Calculated properties

When HfZrTiMnAl₃ (P3m1, #156) is calculated with r²SCAN (remark: doubtful), the electronic density of states near the Fermi level (within about 0.4 eV) is 0.538 states/eV per atom, the spin polarization near the Fermi level is 27.98 %, the maximum phonon frequency at Γ (simulation cell) is 468.6 cm-1, the largest single-site spin moment (m_max) is 3.451 μ_B and the ΔH_mix relative to Hf₂TiMnAl₃ (P6mm) and Zr₂TiMnAl₃ (P6mm) is 0.647 meV atom⁻¹.
We ran GGA-PBEsol on HfNb₂Au₉ (P-3m1, #164) (with the lattice vectors of Nb₂VAu₉) (remark: doubtful: two programs disagree under PBEsol) and found that its electronic density of states near the Fermi level (within about 0.4 eV) is 1.369 states/eV per atom.
When HfMnFeP₂ (F222, #22) is calculated with HSE, the electronic density of states near the Fermi level (within about 0.4 eV) is 0.274 states/eV per atom and the maximum phonon frequency at Γ (simulation cell) is 502.2 cm-1.
We ran r²SCAN on La₂NiIr (Cm, #8) and found that its electronic density of states near the Fermi level (within about 0.4 eV) is 0.962 states/eV per atom, its maximum phonon frequency at Γ (simulation cell) is 257.8 cm-1 and its ΔH_mix relative to LaIr (R-3m) and LaNi (R-3m) is -54.50 meV atom⁻¹.
When Sc₂AsTe (C2/m, #12) is calculated with r²SCAN, the electronic density of states near the Fermi level (within about 0.4 eV) is 0.461 states/eV per atom and the maximum phonon frequency at Γ (simulation cell) is 252.2 cm-1.
When HfZn (Pm-3m, #221) is calculated with vdW-DF2, the electronic density of states near the Fermi level (within about 0.4 eV) is 0.455 states/eV per atom.
When spinel MgV₂O₄ (uniaxial [001] strain of -0.8%) is calculated with r²SCAN (remark: not the ground state), the electronic density of states near the Fermi level (within about 0.4 eV) is 0.507 states/eV per atom, the spin polarization near the Fermi level is 99.58 %, the largest single-site spin moment (m_max) is 1.646 μ_B, the strain energy E_s is 0.064 meV atom⁻¹ and the uniaxial stress (tension positive) is -0.029 GPa. As measured, MgV2O4 (Fd-3m) has an ordered moment of 0.47 μB (for V, the component along c, at a low temperature, by neutron diffraction, on a single crystal).
When Pd₂CuSn₂ (C2/m, #12) is calculated with HSE12s, the electronic density of states near the Fermi level (within about 0.4 eV) is 0.234 states/eV per atom.
When MnRu2Ga (R-3m) is calculated with GGA-PBEsol, the electronic density of states near the Fermi level (within about 0.4 eV) is 0.462 states/eV per atom and the largest single-site spin moment (m_max) is 2.524 μ_B.
When Hf₂ZrTi₃N₆ (C2/m, #12) (uniaxial [100] strain of -1.6%) is calculated with HSE03+SOC, the electronic density of states near the Fermi level (within about 0.4 eV) is 0.328 states/eV per atom, the strain energy E_s is 3.388 meV atom⁻¹ and the uniaxial stress (tension positive) is -6.744 GPa.
When Ta₁₀AgAu (C2/m, #12) is calculated with BEEF-vdW, the electronic density of states near the Fermi level (within about 0.4 eV) is 1.007 states/eV per atom and the ΔH_mix relative to Ta₅Au (Cmmm) and Ta₅Ag (Cmmm) is -1.959 meV atom⁻¹.
We ran OFR2 on V₉Ti₂Re (Cmmm, #65) and found that its electronic density of states near the Fermi level (within about 0.4 eV) is 1.452 states/eV per atom.